Task: estimate the PBE result for the neutral oxygen vacancy (site 3 of 8) in O8S2V [R3, #146] (33-atom cell).
Answer: M_tot per cell 3 μ_B and highest spin moment of any atom 0.772 μ_B

Q: What does PET-OMAD-S (machine-learned potential) give for a two-dimensional structure of NbS4Sn [C2/m, #12] (1 layer) (remark: doubtful: it includes the strain energy of another functional's geometry)?
A: The ΔEf is -0.69 eV/atom.

Q: What does MACE-MPA-0+D3(BJ) (machine-learned potential) give for Hf2Sn2Se7S [Cm]?
A: The ΔEf is -0.92 eV/atom.

As measured, LaSe (Fm-3m) has a formation enthalpy of -405 kJ/mol (cubic, 298 K).
Q: What does r²SCAN give for rock-salt LaSe [Fm-3m] (remark: doubtful: it includes the strain energy of another functional's geometry)?
A: The ΔEf is -2.26 eV/atom.

In the lab, GaSe (P-6m2) shows an ionisation energy of 5.4 eV (ultraviolet photoemission in ultrahigh vacuum).
Task: estimate the PBE+D3(BJ) result for a two-dimensional structure of beta-GaSe (3 layers).
Answer: ionization potential (IP) 5.30 eV

Q: What does PET-MAD-S 1.6 (machine-learned potential) give for the (001) face of B20 OsSi (9.6 Å film)?
A: The surface energy γ is 3.13 J/m^2.

Q: What does PET-OMat-S (machine-learned potential) give for AgAu2Pt3 [C2, #5]?
A: The average volume per atom is 16.6 Å³/atom.

Q: What does LAK give for a sheet of ZrV2O6H2 [P-3m1] (1 layer)?
A: The ionization potential (IP) is 8.09 eV.

In the lab, CrSi2 (P6422) shows a volume of 12.02 Å³/atom (diffraction).
Q: What does r²SCAN give for C40 CrSi2?
A: The average volume per atom is 11.6 Å³/atom.

Q: What does PET-OMat-S (machine-learned potential) give for VAlSb [P3112]?
A: The ΔEf is -0.07 eV/atom.

Task: estimate the PET-OMat-S (machine-learned potential) result for the neutral nitrogen vacancy (site 2 of 8) in ordered Si1.5Ge1.5N4 [Pm, #6] (28-atom cell, from the pure elements).
Answer: formation energy 3.70 eV

Q: What does r²SCAN give for the (10-10) surface of MgZnO2 [R-3m] (5.2 Å film)?
A: The mean distance to the closest neighbouring atom is 1.915 Å, the height difference between the highest and lowest nuclei in the film is 6.267 Å and the minimum interatomic distance is 1.759 Å.

Task: estimate the r2SCAN+SOC result for the (010) face of ordered TiSi0.5Ge0.5 [C2/m, #12] (5.4 Å film).
Answer: calculated energy gap 0.00 eV

Task: estimate the PBEsol result for the (11-20) face of ordered Sc0.75Al0.25N [R-3m, #166] (7.8 Å film).
Answer: ionization potential (IP) 3.38 eV

In experiments on MgO (Fm-3m), the ionisation energy is 6.7 eV (MIES).
Task: estimate the HSE06+D3(BJ) result for the (11-20) face of B4 MgO (8.3 Å film).
Answer: ionization potential (IP) 6.73 eV

Task: estimate the optB86b-vdW result for the (110) face of Si4TiW [F222, #22] (6.0 Å film).
Answer: density of electronic states g(E) within roughly 0.2 eV on either side of the Fermi level 0.623 states/eV per atom

Task: estimate the HSE06 result for ScAl3Ga4S12 [R3].
Answer: calculated energy gap 2.22 eV

Task: estimate the PBE result for CN4Nb4 [I4/m, #87].
Answer: density of electronic states g(E) within roughly 0.4 eV on either side of the Fermi level 0.234 states/eV per atom and excess enthalpy over a mechanical mixture of I4/m Nb4N5 and I4/m Nb4C5 -1.426 meV/atom

Task: estimate the PBE result for AlAsInSb [R3m, #160] (remark: doubtful).
Answer: density of electronic states g(E) within roughly 0.2 eV on either side of the Fermi level 0.046 states/eV per atom

Q: What does PBE give for the (11-20) face of As2Ga3InSb2 [P3m1, #156] (10.7 Å film)?
A: The calculated lowest direct bandgap is 0.581 eV.

Task: estimate the PBEsol result for the (11-20) surface of TiCrCN [R3m] (4.4 Å film) (remark: not the ground state).
Answer: magnetization M 0.10 μB per atom

Q: What does HSE06 give for ellisite (AsS3Tl3)?
A: The calculated energy gap is 1.86 eV.

Q: What does rVV10 give for the (100) face of BCo [Pnma, #62] (10.2 Å film) (remark: doubtful: it includes the strain energy of another functional's geometry)?
A: The surface energy γ is 3.23 J/m^2.

Q: What does HSE06@PBE give for the (010) face of AlAs2In2P [Cm, #8] (6.2 Å film)?
A: The ionization potential (IP) is 5.57 eV.

Q: What does MACE-MPA-0 (machine-learned potential) give for Sr3ZrHfSnO9 [Amm2]?
A: The ΔEf is -3.08 eV/atom.

Task: estimate the PET-OMAD-S (machine-learned potential) result for PdPtTe2 [P-3m1, #164].
Answer: polycrystalline shear modulus in the Voigt-Reuss-Hill approximation 23.30 GPa, VRH-averaged elastic modulus E 65.49 GPa, elastic modulus C11 144.1 GPa, elastic modulus C12 105.8 GPa, elastic modulus C13 89.81 GPa and elastic modulus C33 179.3 GPa

Q: What does PBE+D3(BJ) give for a neutral carbon interstitial in AgAl3 [P4/mmm, #123] (under -1% of biaxial strain in the (001) plane, 32-atom cell, Ag-rich) (remark: doubtful: it includes the strain energy of another functional's geometry)?
A: The formation energy is 1.39 eV.

Q: What does EAM (force field) give for the (001) face of Ru [Fm-3m, #225] (3.7 Å film)?
A: The surface energy γ is 2.89 J/m^2.

Task: estimate the WC result for the (001) face of Co [Fm-3m, #225] (10.4 Å film).
Answer: magnetization M 1.68 μB per atom

Task: estimate the PBE result for the (010) face of Al2AsGaLa2 [Imm2, #44] (8.7 Å film).
Answer: work function Φ 3.14 eV

Task: estimate the r²SCAN result for Rb substituting for Cs in CsCd4As3 [P4/mmm] (1 in 4).
Answer: lattice parameter a 4.535 Å, c 10.89 Å, average nearest-neighbor distance at the 20-coordinate dopant site 4.184 Å and change in cell volume per atom -0.747 %

In the lab, CsReO4 (Pnma) shows a formation enthalpy of -1076 kJ/mol (298 K).
Task: estimate the LDA result for α-CsReO4 [I41/amd] (remark: doubtful: it includes the strain energy of another functional's geometry).
Answer: ΔEf -2.04 eV/atom